At the r²SCAN level, RbBaAs (space group P4/nmm) (remark: doubtful: two programs disagree under PBEsol) shows a mh* (harmonic average over directions) of 1.546 m_0.
According to LDA, Ti2PdFeZn2In2 (space group P-4m2) has a mean atomic volume of 14.8 Å³/atom.
At the PBEsol level, TiNb2Ru5Al2 (space group P4/mmm) shows a calculated Eg of 0.00 eV.
At the PBEsol level, CsK3H3Br (space group Pmmm) shows a mean high-frequency relative permittivity of 2.874 and a mean long-wavelength refractive index of 1.695.
At the rVV10 level, In4SeS3 (space group Cm) (remark: doubtful: the gap is so narrow that the bands may be inverted) shows a me* of 0.07 m_0.
At the HSE06 level, InAlP2 (space group P-4m2) (at 1 gigapascals) shows a lowest zone-center optical phonon frequency (negative if imaginary) of 64.54 cm⁻¹.
According to r2SCAN+rVV10, Mg2Y3Hf (space group P4/mmm) has a near-Fermi-level density of states (DOS, window half-width ≈ 0.2 eV) of 0.793 states/eV per atom.
According to PBEsol, SnO2 (space group Pnma) (on the lattice of PbO2) (remark: without LO-TO splitting) has a highest phonon wavenumber at q = 0 (without LO–TO splitting) of 578 cm⁻¹. As measured, unstrained SnO2 (rutile, P42/mnm) has a highest zone-centre phonon of 776 cm⁻¹ (B2g Raman).
According to MACE-MPA-0+D3(BJ) (machine-learned potential), gallium(II) sulfide (space group R-3m) (-3% strain applied along the [11-20] axis) has a mean atomic volume of 21.6 Å³/atom. Measurements on unstrained GaS (P63/mmc) find a volume of 21.57 Å³/atom (diffraction).
According to HSE06, AgMnAlTe3 (space group Cm) (remark: not the ground state) has a formation enthalpy of -0.56 eV per atom.
According to PBEsol, CuAsS2 (space group Pnma) has a lowest zone-center optical phonon frequency (negative if imaginary) of 38.75 cm⁻¹.
At the PBEsol level, Sr3CuAg2As3 (space group R32) (at 2 GPa) shows a mean atomic volume of 22.8 Å³/atom.